cooperite (platinous sulfide), at 6 gigapascals by HSEsol => computed energy gap 1.6 eV; vs measured: PtS (P42/mmc) at ambient pressure: band gap = 1.4 eV (powder, diffuse reflectance)